Calculated properties

BaSr2Ca3Mg6 (C2/m) was studied in TM, where its atomic volume equals 33.5 Å^3/atom.
Within r2SCAN, La4PAsSb2 (P2/m) (+1% uniaxial strain along [001]) is found to have an atomic volume of 32.1 Å^3/atom.
Within BLYP+D3(BJ)-ATM, Ba2PtH4 (I4/mmm) is found to have an atomic volume of 17.1 Å^3/atom.
As measured, unstrained Mn4N (Pm-3m) has a volume of 11.57 Å³/atom (diffraction). antiperovskite tetramanganese nitride (under uniaxial strain of +1% in the [001] direction) was studied in HSE06, where its atomic volume equals 13.6 Å^3/atom.
Within MACE-MPA-0 (machine-learned potential), Mg2Cd3S2Te3 (Imm2) is found to have an atomic volume of 31.4 Å^3/atom.
Experimentally, CaC2 (P-1) has a volume of 16.32 Å³/atom (diffraction). Within rev-vdW-DF2, calcium carbide (CaC2) (P4_2/mnm) is found to have an atomic volume of 17.0 Å^3/atom.
Zr2Ti2GeSi (P4mm) (ε_biax = +2% in the (001) plane) was studied in AM05, where its atomic volume equals 18.0 Å^3/atom.
Fr5CuO2Te (P4/mmm) was studied in PBEsol, where its atomic volume equals 38.3 Å^3/atom.
Within MACE-MPA-0 (machine-learned potential), Ag2Zn (I4/mmm) (ε_biax = +1.2% in the (100) plane) (remark: doubtful: it relaxed to a cell whose proportions differ from the given one's by over 8%) is found to have an atomic volume of 16.9 Å^3/atom.
ScTi2Ga4 (I4/mmm) was studied in AM05, where its atomic volume equals 16.4 Å^3/atom.
Within r2SCAN, antiperovskite Sc3SnC is found to have an atomic volume of 18.6 Å^3/atom.
Within LDA, CaLaZnCu (P3m1) is found to have an atomic volume of 24.3 Å^3/atom.
Within PET-OMAD-S (machine-learned potential), OsGa2 (I4/mmm) is found to have an atomic volume of 14.0 Å^3/atom.
Within HSE06, NbAu4 (I4/m) (under uniaxial strain of -0.8% in the [001] direction) is found to have an atomic volume of 17.3 Å^3/atom.
Within mBEEF, Y3N2 (P-3m1) is found to have an atomic volume of 18.5 Å^3/atom.
Within HSE06, Ta8Pd (I4/mmm) is found to have an atomic volume of 17.7 Å^3/atom.